Computed values

Formula, Symmetry, Case, Method, Remark, Result, experiment
monoclinic Mg5CaSe6, C2/m, "neutral magnesium-site vacancy (site 2 of 3), calculated in a cell of 36 atoms", PBEsol, -, calculated widest gap near the Fermi level 2.322 eV; calculated gap between filled and empty levels 0.000 eV, -
monoclinic silicon pyrophosphate, P2_1/c, "neutral oxygen self-interstitial, calculated in a cell of 40 atoms", HSE06, -, calculated widest gap near the Fermi level 7.002 eV; calculated gap between filled and empty levels 7.002 eV, -
BaHgSe2, Pmc21, "Cd substituting for Hg (3-fold site), 25% Cd", evGW0@PBEsol, -, calculated widest gap near the Fermi level 1.754 eV; calculated gap between filled and empty levels 1.754 eV, undoped BaHgSe2 (Pmc21): band gap = 1.56 eV (optical diffuse reflectance spectroscopy)
monoclinic NiNaSO4F, C2/c, "neutral sodium-site vacancy, calculated in a cell of 32 atoms", HSEsol, not the ground state, calculated widest gap near the Fermi level 3.692 eV; calculated gap between filled and empty levels 0.345 eV; net spin moment of the cell 7 μB; largest spin moment on one atom 1.737 μB, -
Cd3S2Se, P63mc, -, r²SCAN, -, calculated widest gap near the Fermi level 1.241 eV; calculated gap between filled and empty levels 1.241 eV, -
Ga3NAs2, C2221, -, HSE06, -, calculated widest gap near the Fermi level 1.088 eV; calculated gap between filled and empty levels 1.088 eV, -
rhombohedral Zn2Hg2Se3Te, R3m, "sulfur-on-tellurium substitution, 1/4 substitution", HSE06, -, calculated widest gap near the Fermi level 0.273 eV; calculated gap between filled and empty levels 0.273 eV, -
cubic SnFeNbLi, F-43m, "ruthenium-on-iron substitution, 1/8 substitution", DD-RSH-CAM, -, calculated widest gap near the Fermi level 0.569 eV; calculated gap between filled and empty levels 0.569 eV, -
monoclinic ordered Mg0.75Zn0.25O, C2/c, "neutral magnesium-site vacancy (site 1 of 2), calculated in a cell of 32 atoms", HSE06, -, calculated widest gap near the Fermi level 4.384 eV; calculated gap between filled and empty levels 0.000 eV; net spin moment of the cell 2 μB; largest spin moment on one atom 0.230 μB, -
orthorhombic magnesium sesquicarbide, Pnnm, "iron-on-magnesium substitution, 1/16 substitution", DD-r2SCANH, "doubtful: the step to a band edge, which was taken from another method's bands, may not hold here", calculated widest gap near the Fermi level 2.533 eV; calculated gap between filled and empty levels 2.533 eV, -
zircon-type lutetium orthovanadate, -, "iron-on-vanadium substitution, 1/6 substitution", HSE06, -, calculated widest gap near the Fermi level 2.396 eV; calculated gap between filled and empty levels 2.396 eV; net spin moment of the cell 3 μB; largest spin moment on one atom 2.321 μB, undoped LuVO4 (I41/amd): band gap = 3.79 eV (normal-incidence reflectance maximum)
chalcopyrite copper indium sulfide, I-42d, "cadmium-on-copper substitution, doped with 10% cadmium", HSE06, -, calculated widest gap near the Fermi level 1.105 eV; calculated gap between filled and empty levels 0.000 eV, "undoped CuInS2 (tetragonal, I-42d): band gap = 1.5 eV (direct)"
rhombohedral Bi2SrS4, R-3m, -, HSE06+D3(BJ), -, calculated widest gap near the Fermi level 1.770 eV; calculated gap between filled and empty levels 1.770 eV, -
rhombohedral AlGa6P6As, R3m, "mercury-on-gallium substitution (site 3 of 6), 1/18 substitution", HSE06, -, calculated widest gap near the Fermi level 1.749 eV; calculated gap between filled and empty levels 0.000 eV, -
ScGeNbO6, P42nm, "Fe substituting for Ge, 25% Fe", HSE06, -, calculated widest gap near the Fermi level 1.709 eV; calculated gap between filled and empty levels 1.709 eV; net spin moment of the cell 4 μB; largest spin moment on one atom 3.449 μB, -
monoclinic BiHg4S2Cl5, P2_1, "cadmium-on-mercury substitution (site 2 of 4), 1/8 substitution", PBE0-1/3, -, calculated widest gap near the Fermi level 4.409 eV; calculated gap between filled and empty levels 4.409 eV, "undoped BiHg4S2Cl5 (P21): band gap = 2.52 eV (powder, diffuse reflectance)"